MoW2S6 (space group Cm, #8), 2D form, 2L by r²SCAN+D3(BJ) → theoretical lowest direct band-gap energy E_dir 1.337 eV
MgSiN2(11-20) slab (space group P3m1, #156), thickness t = 4.7 Å by PBE0@PBE → theoretical lowest direct band-gap energy E_dir 3.538 eV; vs expt.: MgSiN2 (Pna21): smallest direct gap 6.35 eV (film, optical transmittance)
jacutingaite (Pt2HgSe3), In replacing Pt (4-fold site), substitution level 1/12 by r²SCAN → a 7.473 Å, c-axis lattice parameter 5.451 Å, average of the 4 shortest interatomic distances from the doping site 2.681 Å, volume change per atom 1.885 %
ordered Ta0.5Nb0.5C (space group P-6m2, #187), neutral vacancy on the Ta sublattice, 36-atom cell, chemical potentials of the pure elements by GGA-PBEsol → defect formation enthalpy ΔH_f 4.58 eV
Ta2WS6, sheet by GGA-PBEsol → electron work function 5.91 eV
PbSnCl6 (space group C2, #5) by optB88-vdW → mean atomic volume 30.6 Å3/atom
ordered Ge0.875Si0.125 (space group P3m1, #156) by GGA-PBEsol → a 3.991 Å, c-axis lattice parameter 13.06 Å
ordered HgTe0.75Se0.25 (space group P-43m, #215) by PET-OMAD-S (machine-learned potential) → max. Γ phonon freq. (computed cell) 148.6 cm⁻¹, alloy formation enthalpy from the F-43m parent compounds HgTe and HgSe 6.637 meV/atom
CoCuGa3 (space group P3m1, #156) by GGA-PBE → a 4.130 Å, c-axis lattice parameter 4.964 Å, mass density 7.509 g/cm^3, mean distance to the closest neighbouring atom 2.449 Å, minimum distance between any two atoms 2.415 Å
Ga3Al2PSb4 (space group Cm, #8) by GGA-PBE → mean separation ⟨d⟩ between antimony and its 4 closest neighbors 2.679 Å
Cd3SeTe2 (space group Cm, #8) by HSE06@PBE → theoretical energy band gap 1.04 eV
ordered Ga0.8Al0.2As(010) slab (space group Cm, #8), thickness t = 6.1 Å by GGA-PBE → surface energy γ 0.63 J m⁻²
In2GaAl3Sb2As4 (space group Cm, #8) by DFT-LDA (remark: doubtful: it includes the strain energy of another functional's geometry) → enthalpy of formation -0.25 eV per atom
CoPtNi (space group P3m1, #156), neutral antisite Ni on the Co sublattice, 27-atom simulation cell by GGA-PBE → avg. 1NN radial relaxation around the defect (+ outward, − inward) 0.014 Å, largest displacement of a host atom 0.026 Å
TaNb2C3(010) slab (space group Immm, #71), thickness t = 4.5 Å by GGA-PBE → electron work function 3.32 eV
TaMoSe4 (space group P-6m2), neutral O interstitial, 24-atom cell, from the pure elements by DFT-LDA (remark: doubtful: it includes the strain energy of another functional's geometry) → defect formation enthalpy ΔH_f -1.76 eV
tetragonal PbWO4(001) slab, thickness t = 6.0 Å by PBE0@PBE → ionization potential 7.29 eV
K2BiSbO6 (space group R3, #146) by MACE-MPA-0 (machine-learned potential) → enthalpy of formation -1.56 eV per atom
Sn3N4 (space group P31c, #159) by r²SCAN → a 9.116 Å, c-axis lattice parameter 6.590 Å
ZrNbS3Te (space group P3m1, #156), Sc replacing Zr, substitution level 1/4 by PBE+D3(BJ) → a 3.425 Å, c-axis lattice parameter 12.51 Å, average of the 3 shortest interatomic distances from the doping site 2.459 Å, volume change per atom 0.132 %
Ta2TiC3 (space group C2/m, #12), O replacing C (next to 6 Ta), -0.75% biaxial strain in the (11-20) plane (cubic {110}), 1 in 12 substituted by r²SCAN+rVV10 → electronic density of states near the Fermi level (within about 0.4 eV) 0.294 states/eV per atom
hexagonal GaN, neutral vacancy on the Ga sublattice, 36-atom simulation cell by DFT-LDA (remark: doubtful: the moment doesn't fit the electron count, so bands are partly filled on this k-mesh) → net μ_spin per cell 2.861 μ_B, largest atomic spin magnetic moment 0.233 μ_B
Al3BiAsSb (space group P3m1), (11-20) surface, 8.6 Å film by GGA-PBEsol → ionization potential 4.79 eV
NbMoAl10 (space group R-3), Zn substituting for Al (next to 9 Al and 3 Nb), 2.5% Zn by r²SCAN → electronic density of states near the Fermi level (within about 0.4 eV) 0.241 states/eV per atom
Na2SrV4O12 (space group P4/nbm, #125) by GGA-PBEsol → enthalpy of formation -2.52 eV per atom
TiMoGe2Si2(100) slab (space group C2, #5), thickness t = 8.4 Å by vdW-DF-cx (remark: doubtful: it includes the strain energy of another functional's geometry) → surface energy γ 1.85 J m⁻²
CoAl2, slab cut parallel to the (001) plane, ~8 Å thick, outermost Al replaced by Ti by GGA-PBE → total magnetic moment per atom 0.66 μ_B/atom
ordered InP0.5As0.5 (space group Pm, #6), neutral vacancy on the As sublattice (site 2 of 3), 24-atom cell, chemical potentials of the pure elements by GGA-PBEsol → defect formation enthalpy ΔH_f 2.29 eV
In2AlSb3(100) slab (space group I-4m2, #119), thickness t = 4.5 Å by GGA-PBEsol → ionization potential 4.86 eV
tetragonal FeTe (space group P4/nmm) by DFT-LDA (remark: doubtful: it includes the strain energy of another functional's geometry) → enthalpy of formation 0.01 eV per atom
Co3Ni2Si10 (space group C2/m, #12), Bi replacing Si (site 5 of 5), substitution level 1/30 by r²SCAN → electronic density of states near the Fermi level (within about 0.4 eV) 0.203 states/eV per atom
NiAl, (110) film, about 8 Å thick, with Si for the outermost Al by GGA-PBEsol → mean distance to the closest neighbouring atom 2.410 Å, vertical height h between the lowest and highest atoms 5.953 Å, nearest-neighbor distance between a substituted site and the rest of the film 2.382 Å